Calculated properties

1. Al4Cu4Ta3W (Cm, no. 8), Hf_{Ta} (next to 7 Al, 5 Cu, 1 Ta and 3 W), substitution level 1/9: GGA-PBEsol density of states within about 0.4 eV of the Fermi level 0.467 states/eV per atom
2. La4AgZn2Al (R-3m), Si substituting for Al, 1 in 4: r²SCAN lattice constant a 5.338 Å, lattice constant c 26.25 Å, mean distance from the doped site to its 8 nearest neighbours 3.173 Å, change in volume per atom -0.540 %
3. Au8InPd2Sn (P-1, no. 2): GGA-PBEsol volume 17 Å³/atom
4. HNSr (100) surface (I4mm, no. 107), t_film = 9.4 Å: GLLB-SC theoretical band gap 3.2 eV
5. AlGa5N3P3 (Cm, no. 8), neutral V_{Ga} (next to 1 N), 36-atom supercell, elemental reference states: HSE (remark: doubtful: it includes the strain energy of another functional's geometry) formation energy 3.9 eV
6. InSbTe2 (R3m), (11-20) surface, 8.6 Å film: HSE ionization potential 4.6 eV
7. Mg2OS (I-42d): r²SCAN formation energy -2.2 eV/atom
8. Ag3Br3Cl2 (Cm, no. 8): r²SCAN volume 27 Å³/atom
9. NiP2Y (100) surface (I-4m2, no. 119), t_film = 7.5 Å: r²SCAN surface energy 1.7 J/m2
10. HgSSe2Zn2 (I-4m2, no. 119), neutral Se_{S}, supercell of 30 atoms: HSE12 theoretical widest gap near the Fermi level 1.720 eV, theoretical gap between filled and empty levels 1.720 eV
11. CuPtZr4 (100) surface (I422, no. 97), t_film = 6.6 Å: r²SCAN density of states within about 0.2 eV of the Fermi level 1.125 states/eV per atom
12. Al3B2InP6 (P1, no. 1), neutral V_{P} (site 1 of 6), 24-atom supercell, elemental reference states: GGA-PBEsol formation energy 3.3 eV
13. Co2Fe6N, (101) slab, ~8 Å thick, indexed on the ordered crystal's axes, outermost Co replaced by Mn: PBEsol+DMFT largest lasting moment of a d shell in the paramagnet 3.841 μB, largest instantaneous moment of a d shell 3.942 μB
14. NaTePO5 (P-1): r²SCAN electron effective mass 1.27 m_e
15. MnFeCu2Te4 (P-42m): PBEsol+SOC (remark: not the ground state) density of states within about 0.4 eV of the Fermi level 0.732 states/eV per atom, largest spin moment on one atom 3.092 μB, largest orbital moment on one atom, in size 0.194 μB
16. A15 Nb3Pt, W_{Nb}, substitution level 1/24: r²SCAN lattice constant a 5.164 Å, mean distance from the doped site to its 14 nearest neighbours 2.985 Å, change in volume per atom -0.410 %
17. Al2NiRu2Ti (P4mm, no. 99), Hf_{Ti}, substitution level 1/4: r2SCAN+SOC density of states within about 0.4 eV of the Fermi level 0.379 states/eV per atom
18. CuGaZr (Imm2, no. 44), neutral Cu_{Zr} (site 2 of 2), supercell of 24 atoms: r²SCAN density of states within about 0.4 eV of the Fermi level 0.560 states/eV per atom
19. zinc-blende cobalt mononitride: rSCAN density of states within about 0.4 eV of the Fermi level 0.716 states/eV per atom
20. AsSbSr3 (100) surface (Pmmn, no. 59), t_film = 7.1 Å: LDA electron affinity 3.4 eV
21. AlPt5 (110) surface (P4/mmm, no. 123), t_film = 9.8 Å: GGA-PBEsol work function 5.4 eV
22. Al4BaO8Sr (Imm2, no. 44): TM theoretical widest gap near the Fermi level 4.362 eV, theoretical gap between filled and empty levels 4.362 eV
23. Ti2HgBr4 (C2/m), (010) surface, 8.6 Å film: HISS theoretical band gap 1.3 eV
24. Se4Ti3 (P63/m, no. 176), C_{Se} (6-fold site), substitution level 1/16: BEEF-vdW (remark: doubtful: the average over energy may be far from the value at the Fermi level itself, and can even change the other way) density of states within about 0.4 eV of the Fermi level 0.652 states/eV per atom
25. Fe2PtPdNi2 (P4/mmm), (101) surface, 7.7 Å film: r²SCAN mean distance to the nearest neighbour 2.455 Å, distance between the film's outermost nuclei 6.427 Å, shortest distance between two atoms 2.362 Å
26. Ca5Pd4Ag (P4/mmm), (110) surface, 5.0 Å film: HSE theoretical band gap 0.0 eV
27. Na9Ta2VTe12 (P3m1): r²SCAN (remark: doubtful: the cell and its end members may not have kept one structure) energy of mixing from Na3VTe4 and Na3TaTe4 in the I-43m structure 0.858 meV/atom
28. Al2NP (Pmc21, no. 26), C_{N}, substitution level 1/16: MS0 theoretical widest gap near the Fermi level 1.027 eV, theoretical gap between filled and empty levels 0.000 eV
29. Fe4Pt (I4/m), (110) surface, 9.2 Å film: HISS theoretical band gap 0.0 eV
30. AlC2V4Zn (11-20) surface (P-6m2, no. 187), t_film = 4.3 Å: GGA-PBEsol work function 4.1 eV
31. Cd3Zn3Se2Te4 (P3m1): r²SCAN lattice constant a 4.363 Å, lattice constant c 21.68 Å
32. S4V5 (I4/m, no. 87): PET-MAD-S 1.6 (machine-learned potential) volume 14 Å³/atom [observed: volume 14.47 Å³/atom (diffraction)]